First-principles data

Calculations on the barium platinum selenide Ba3PtSe (space group P3m1) with r2SCAN+rVV10 yield a density of 5.50 g/cm³, an energy above competing phases of 89 meV/atom, a cohesive energy of 4.37 eV/atom and a states at Fermi level of 0.33 per eV per atom.

Calculations on intermetallic BaSr3Ag4 (space group Pm) with r²SCAN yield a shear modulus of 14 GPa and a Young's modulus of 36 GPa.

Calculations on PdO2 (space group Pnnm) with HSE yield a theoretical least direct gap of 1.91 eV.

With PET-MAD, by classical dynamics, we obtain for the titanium tantalum carbide TiTaC2 (space group I41/amd) (temperature: 1600) a mean linear thermal expansion from 300 K to 1600 K in dynamics under a universal potential of 8.4 10⁻⁶/K.

Calculations on the calcium magnesium cadmium oxide Ca3MgCdO5 (space group P3m1) with HSE yield a theoretical band gap of 2.82 eV.

Calculations on the zirconium lead carbide Zr4Pb3C2 (space group P63/mmc) with r²SCAN yield a volume of 20.9 Å³/atom.

With r²SCAN, we obtain for the point defect V_N^{0} in calcium indium nitride CaInN (space group P63mc) (N-rich) a formation energy of 2.71 eV.

With r2SCAN+rVV10, we obtain for the intermetallic K2Hg (10-13) surface (space group P63/mmc) a surface energy of 0.07 J/m2.

Calculations on PrMo6Se8 (space group R-3) with r²SCAN yield a shear modulus of 38 GPa and a Young's modulus of 98 GPa.

With r²SCAN, we obtain for CaC2-type BaO2 an electronic permittivity by r2SCAN of 3.36.

With rev-vdW-DF2, we obtain for the indium oxide InO (space group I4/mmm) a magnetic moment of 0.00 μB/atom.

Calculations on the (100) surface of Ni3IrAs3Se5 (space group P1) (slab: large) with the study of adsorption in BEEF-vdW (on RPBE's structures) yield a spread of the adsorption energy of H over BEEF-vdW's ensemble of 0.12 eV, a spread of the adsorption energy of S over BEEF-vdW's ensemble of 0.19 eV and a spread of the adsorption energy of H less that of S over BEEF-vdW's ensemble of 0.19 eV.

With HSE, we obtain for the magnesium scandium nitride Mg3Sc4N6 (space group R-3m) a theoretical least direct gap of 2.01 eV.

Calculations on the In2(CN2)3 (0 1 0) surface (space group C2/m) with r2SCAN+rVV10 yield a surface energy of 0.70 J/m2.

With r2SCAN+rVV10, we obtain for K2Zr(PO4)2 (space group P-3) a magnetic moment of 0.00 μB/atom.

With r²SCAN, we obtain for intermetallic Ca2MgRh2 (space group Immm) a magnetic moment of 0.00 μB/atom.

Calculations on the barium uranium oxide Ba2U2O7 (space group Fd-3m) with r²SCAN yield a magnetic moment of 0.00 μB/atom.

Calculations on the zinc gallium vanadium nitride Zn2GaVN4 (space group Pbca) with r²SCAN yield a formation energy of -0.57 eV/atom.

Calculations on the mercury zinc palladium telluride HgZn17PdTe18 (space group Pmn21) with r²SCAN yield a volume of 28.4 Å³/atom.

With r²SCAN, we obtain for the lutetium scandium tungsten nitride Lu2Sc4WN8 (space group P-4m2) a formation energy of -1.69 eV/atom.

With r²SCAN, we obtain for Y7Th2C3N3F6 (space group P3m1) a formation energy of -2.43 eV/atom.

With r²SCAN, we obtain for cubic InAs (space group F-43m) a volume of 28.5 Å³/atom. In experiments on it, the volume is 27.79 Å³/atom (diffraction).

With r²SCAN, we obtain for the LiCaLaWO6 (1 0 1) surface (space group Pc) a surface energy of 0.91 J/m2.

With r²SCAN, we obtain for the TlAgCd2Se2S2 (0 0 1) surface (space group Fmm2) a surface energy of 0.40 J/m2.

Calculations on BiSi3Te6 (space group C2/m) with HSE yield a theoretical least direct gap of 1.47 eV and a theoretical band gap with spin-orbit coupling of 0.69 eV.

Calculations on the (11-2) surface of Y5Mo2O12 (space group C2/m) with r²SCAN (remark: on (11−2), nearest to O and Y) yield a barrier to splitting gaseous H2 in r2SCAN of 0.43 eV, a barrier to splitting adsorbed H2 in r2SCAN of 0.57 eV, a transition-state energy for splitting H2 in r2SCAN of 0.43 eV and an energy of H2's fragments side by side in r2SCAN of 0.31 eV.

Calculations on the cadmium aluminum lead arsenide CdAl3PbAs5 (space group P1) (start: r²SCAN) with G0W0 from r2SCAN yield a least direct gap by G0W0 from r2SCAN of 1.26 eV and an excess of the least direct gap over the band gap by G0W0 from r2SCAN of 0.00 eV.

Calculations on NdTaO4 (space group I222) with GGA-PBEsol yield a bulk modulus of 120 GPa.

With RPBE, we obtain for intermetallic Ni2Ga2Al (space group P-3m1) (slab: large) (remark: −1.11 eV and −1.21 eV on other faces) an adsorption energy of CO by RPBE of -0.38 eV.

Calculations on the silver gold vanadium fluoride Ag12AuV11F72 (space group P2/m) with r²SCAN yield a volume of 14.8 Å³/atom.

Calculations on RbBaBiF6 (space group Cm) with r2SCAN+U yield a bulk modulus of 46 GPa.

With r²SCAN, we obtain for the Sr10As2S7 (1 1 -1) surface (space group P21/c) (remark: may be polar) a surface energy of 0.59 J/m2.